{"formula": "HfVO4", "sg": "Pmc21, #26", "case": "uniaxial [001] strain of +1%", "xc": "LDA", "net spin moment [μB/atom]": 0.1}
{"formula": "Ba2NiOsO6", "sg": "P-3m1, #164", "xc": "r²SCAN", "net spin moment [μB/atom]": 0.4, "lab value": "saturation moment per atom = 0.071 μB (powder, 5 K, SQUID isothermal magnetization)"}
{"formula": "Re2Mn4O9", "sg": "P-3c1, #165", "xc": "r²SCAN", "net spin moment [μB/atom]": 0.0}
{"formula": "CrCl3 (chromium(III) chloride)", "case": "2D sheet, using the CrBr3 cell parameters", "xc": "GGA-PBEsol", "net spin moment [μB/atom]": 0.8}
{"formula": "Fe2RhCo", "sg": "P4/mmm, #123", "xc": "GGA-PBE", "net spin moment [μB/atom]": 2.1}
{"formula": "MnBr2", "sg": "C2/m", "case": "-0.8% biaxial strain in the (001) plane", "xc": "rVV10", "net spin moment [μB/atom]": 0.0}
{"formula": "M'-type gadolinium tantalate", "xc": "GGA-PBE", "net spin moment [μB/atom]": 1.2, "lab value": "GdTaO4 (C2/c): saturation moment per atom = 1.147 μB (powder, saturating magnetisation at 2 K and 9 T)"}
{"formula": "PdFe", "sg": "Pm-3m, #221", "xc": "GGA-PBE", "remark": "not the ground state", "net spin moment [μB/atom]": 1.7, "lab value": "Fe0.5Pd0.5 (alloy, Fm-3m): saturation moment per atom = 1.586 μB"}
{"formula": "Co3FeSi4", "sg": "R3", "xc": "GGA-PBEsol", "net spin moment [μB/atom]": 0.1}
{"formula": "KTi2TaO6", "sg": "P4mm, #99", "xc": "AM05", "remark": "not the ground state", "net spin moment [μB/atom]": 0.1}
{"formula": "Mn2NiSi", "sg": "F-43m, #216", "case": "using the Mn2RuSi cell parameters", "xc": "r²SCAN", "net spin moment [μB/atom]": 2.0}
{"formula": "Pr2CuO4 (praseodymium cuprate)", "sg": "I4/mmm, #139", "xc": "LDA", "net spin moment [μB/atom]": 0.5}
{"formula": "Mn6RuPtN2", "sg": "P4/mmm, #123", "xc": "GGA-PBE", "remark": "doubtful", "net spin moment [μB/atom]": 1.2}
{"formula": "corundum-type vanadium sesquioxide", "sg": "R-3c, #167", "case": "uniaxial [1-100] strain of -1%", "xc": "GGA-PBE", "net spin moment [μB/atom]": 0.0}
{"formula": "MnIrGa2", "sg": "P4/mmm, #123", "case": "uniaxial [100] strain of +1%", "xc": "optB88-vdW", "net spin moment [μB/atom]": 0.6}
{"formula": "AgPrH2", "sg": "P-3m1, #164", "case": "at a pressure of 1.5 GPa", "xc": "GGA-PBEsol", "net spin moment [μB/atom]": 0.5}
{"formula": "SrFeO2", "sg": "P4/mmm, #123", "case": "AFM, alternating (100) planes", "xc": "LDA", "net spin moment [μB/atom]": 0.0}
{"formula": "FeZnSn8", "sg": "C222, #21", "xc": "GGA-PBE", "net spin moment [μB/atom]": 0.1}
{"formula": "KMnSb", "sg": "P4/nmm, #129", "xc": "r²SCAN", "net spin moment [μB/atom]": 0.0}
{"formula": "W3Mn", "sg": "Pm-3n, #223", "case": "using the W3Re cell parameters", "xc": "GGA-PBEsol", "net spin moment [μB/atom]": 0.2}
{"formula": "CrGa4", "sg": "C2/m, #12", "case": "+2% (001) biaxial strain", "xc": "r²SCAN", "net spin moment [μB/atom]": 0.0}
{"formula": "SrZnVO4", "sg": "I4mm, #107", "xc": "r²SCAN", "net spin moment [μB/atom]": 0.1}
{"formula": "Ni3Fe", "sg": "Pmmn, #59", "case": "+2% (001) biaxial strain", "xc": "WC", "net spin moment [μB/atom]": 1.2, "lab value": "unstrained Fe0.25Ni0.75 (Pm-3m): saturation moment per atom = 1.22 μB (single crystal, 300 K, atomically ordered, volume magnetization)"}
{"formula": "paramelaconite (Cu4O3)", "case": "-4.5% (001) biaxial strain", "xc": "GGA-PBE", "net spin moment [μB/atom]": 0.1}
{"formula": "Fe3CoNi2", "sg": "C2/m, #12", "xc": "r²SCAN", "net spin moment [μB/atom]": 1.9}
{"formula": "HfWTi2O8", "sg": "Pmmm, #47", "case": "under biaxial strain of +2.4% in the (001) plane, other dimensions fixed", "xc": "GGA-PBEsol", "remark": "doubtful", "net spin moment [μB/atom]": 0.1}
{"formula": "FeCoMnNi", "sg": "Pmmm, #47", "xc": "GGA-PBEsol", "net spin moment [μB/atom]": 1.0, "lab value": "FeCoMnNi (fcc, Fm-3m): saturation moment per atom = 0.19 μB (as-cast, not at 0 K)"}
{"formula": "CuZr", "sg": "Pm-3m, #221", "case": "uniaxial [110] strain of +1.6%", "xc": "GGA-PBE", "remark": "doubtful", "net spin moment [μB/atom]": 0.2}
{"formula": "MgCr2O4", "sg": "I41/amd", "case": "+3% biaxial strain in the (001) plane, other dimensions held", "xc": "r²SCAN", "net spin moment [μB/atom]": 0.0}
{"formula": "ordered VS0.5Se1.5", "sg": "P3m1, #156", "case": "under biaxial strain of +2% in the (0001) plane, other dimensions fixed", "xc": "GGA-PBE", "net spin moment [μB/atom]": 0.3}
{"formula": "CdNdPd", "sg": "P-62m", "xc": "r²SCAN", "net spin moment [μB/atom]": 1.2}
{"formula": "Fe3PtNi3", "sg": "R3m", "case": "+1.2% biaxial strain in the (0001) plane", "xc": "GGA-PBE", "net spin moment [μB/atom]": 1.5}